Calculated properties

1. gamma-TiCu (P4/nmm): LDA volume 13.3 Å³/atom; vs measured: volume 14.22 Å³/atom (diffraction)
2. potassium azide (C2/m, monoclinic): PET-OMat-S (machine-learned potential) volume 21.3 Å³/atom; vs measured: KN3 (I4/mcm): volume 16.62 Å³/atom (diffraction)
3. RuOCl2 (Immm, orthorhombic): LDA volume 17.1 Å³/atom
4. TiCoNi2Si2 (Pmc21, orthorhombic): LDA volume 11.6 Å³/atom
5. ordered NbAs1.5P0.5 (C2/m, monoclinic): PBE volume 17.8 Å³/atom
6. CdCaPCl (P-6m2, hexagonal): PBE+D4 volume 27.1 Å³/atom
7. ordered AlP0.5As0.5 (R3m, rhombohedral): PBEsol volume 21.7 Å³/atom
8. ZrHfTiGeO8 (Pm): r2SCAN volume 18.3 Å³/atom
9. LiAgBi2I8 (C2/m, monoclinic): PET-MAD-S 1.6+D3(BJ) (machine-learned potential) volume 37.3 Å³/atom
10. cubic magnesium germanide: WC volume 21.8 Å³/atom
11. TiTaCo6 (P4/mmm, tetragonal): PET-OMat-S (machine-learned potential) volume 11.7 Å³/atom
12. eta2-AlCu: PET-OMAD-S (machine-learned potential) volume 13.6 Å³/atom; vs measured: volume 14.03 Å³/atom (diffraction)
13. PtNiSi2 (Pm, monoclinic): PET-OMat-S (machine-learned potential) volume 13.8 Å³/atom
14. GeSiN2O (Cc, monoclinic): PBE volume 13.2 Å³/atom
15. CrWB2 (Amm2): SevenNet-l3i5 (machine-learned potential) volume 9.5 Å³/atom
16. Lu2TaNbO8 (I-4m2, tetragonal): PBEsol volume 14.0 Å³/atom
17. CsKAgBiI5Br (Imm2, orthorhombic): PET-OMAD-S (machine-learned potential) volume 41.2 Å³/atom
18. antiperovskite Sr3PbO (Pm-3m): PBEsol volume 26.9 Å³/atom; vs measured: volume 27.32 Å³/atom (diffraction)
19. reidite (ZrSiO4) (I41/a): rigid-ion Morse (force field) volume 9.9 Å³/atom; vs measured: volume 9.81 Å³/atom (diffraction)
20. ordered Si0.25Ge0.75O2 (P3m1, trigonal): PBEsol volume 20.4 Å³/atom
21. Bi3SbS2Te4 (Cm, monoclinic): r²SCAN+rVV10 volume 31.4 Å³/atom
22. IrCoNiCu (Pmm2, orthorhombic): PBE volume 12.2 Å³/atom
23. ordered Si1.5Ge0.5C (I-4m2, tetragonal): PET-MAD-S 1.6 (machine-learned potential) volume 13.1 Å³/atom
24. Co6Ni2SiGe3 (Pm, monoclinic): r2SCAN volume 11.2 Å³/atom